Q: What does PBE0@PBE give for Ba2ZrGeO6 (Amm2) (on the lattice of Pb2ZrGeO6)?
A: The calculated band gap is 5.2 eV.

Q: What does HSE03 give for CLi$_{4}$O$_{6}$Si (C2, #5)?
A: The calculated band gap is 5.3 eV.

Task: estimate the LAK result for AsIn$_{3}$Sb$_{2}$ (I-4m2, #119) ((100)-plane biaxial strain: +1.5%, cell clamped out of plane) (remark: doubtful: so small a gap may close between the k-points).
Answer: calculated band gap 0.0 eV

Task: estimate the B3PW91 result for SSeSn (P6$_{3}$mc, #186) (biaxially strained by +1.6% in the (0001) plane).
Answer: calculated band gap 1.5 eV
In the lab, SSeSn (alloy, P-3m1) shows a band gap of 1.59 eV (nanostructure, diffuse reflectance).

Task: estimate the LDA result for B1 magnesium sulphide (biaxially strained by +1% in the (001) plane).
Answer: calculated band gap 2.6 eV

Q: What does B3LYP give for CdAs2 (I4122)?
A: The calculated band gap is 1.2 eV.
When CdAs2 (I4122) is measured, the band gap is 1.0 eV (298 K).

Q: What does PBE0@PBE give for Hf$_{2}$N$_{2}$O (Cm, #8)?
A: The calculated band gap is 3.8 eV.

Task: estimate the HSE06@PBE result for Tl2As2SnS6 (P-3).
Answer: calculated band gap 1.7 eV
In experiments on it, the band gap is 1.68 eV (powder, diffuse reflectance).

Task: estimate the PBEsol result for α-ThSi2-type calcium disilicide (using the LaSi$_{2}$ cell parameters).
Answer: calculated band gap 0.0 eV
Experimentally, unstrained CaSi2 (I41/amd) has a band gap of 0 eV (a metal, no gap).

Task: estimate the r2SCAN+D4 result for Cd$_{2}$OS (P4/mmm, #123).
Answer: calculated band gap 0.6 eV

Q: What does r2SCANh give for ordered Hg$_{0.5}$Zn$_{0.5}$Se (P3m1, #156) (using the HgZnS$_{2}$ cell parameters)?
A: The calculated band gap is 1.2 eV.

Q: What does LDA give for Lu2Ge2O5 (P-3m1) (at 4 GPa)?
A: The calculated band gap is 0.6 eV.

Q: What does r2SCAN give for B2 CuZr?
A: The calculated band gap is 0.0 eV.

Q: What does PBEsol give for AgCuPdSb (F-43m, #216)?
A: The calculated band gap is 0.0 eV.

Task: estimate the HSE06 result for CGe$_{2}$O$_{6}$ (C222, #21).
Answer: calculated band gap 5.2 eV

Task: estimate the HSE06@PBE result for CaO$_{2}$Zn (I4$_{1}$/amd, #141).
Answer: calculated band gap 4.2 eV